{"formula": "anatase (titanium(IV) oxide)", "case": "at 3 GPa", "xc": "PBEsol", "unit cell dimension a [angstrom]": 3.765, "c-axis length [angstrom]": 9.451, "density [g/cm3]": 3.960, "mean nearest-neighbour (NN) spacing [angstrom]": 1.922, "shortest O–neighbor distance in the first coordination shell [angstrom]": 1.922, "longest O–neighbour distance in the first coordination sphere [angstrom]": 1.975, "measured": "TiO2 (anatase, I41/amd) at ambient pressure: a = 3.78, c = 9.51 Å (300 K), density 3.894 g/cm³ (298 K)"}
{"formula": "rock-salt NaF", "sg": "Fm-3m", "xc": "PBEsol", "unit cell dimension a [angstrom]": 4.645, "density [g/cm3]": 2.783, "mean nearest-neighbour (NN) spacing [angstrom]": 2.323, "mean bond length at the F site for 6-fold coordination [angstrom]": 2.323, "measured": "a = 4.62 Å (cubic), density 2.79 g/cm³ (villiaumite, cubic)"}
{"formula": "Zn2STe", "sg": "P3m1", "xc": "PBEsol", "unit cell dimension a [angstrom]": 4.038, "c-axis length [angstrom]": 6.646, "density [g/cm3]": 5.138, "mean nearest-neighbour (NN) spacing [angstrom]": 2.402, "shortest S–neighbor distance in the first coordination shell [angstrom]": 2.314, "longest S–neighbour distance in the first coordination sphere [angstrom]": 2.420}
{"formula": "Si2GeSn", "sg": "Pmm2", "case": "+1.5% biaxial strain in the (001) plane", "xc": "PBEsol", "unit cell dimension a [angstrom]": 4.112, "length of lattice vector b [angstrom]": 4.136, "c-axis length [angstrom]": 5.707, "density [g/cm3]": 4.235, "mean nearest-neighbour (NN) spacing [angstrom]": 2.462, "shortest Ge–neighbor distance in the first coordination shell [angstrom]": 2.447}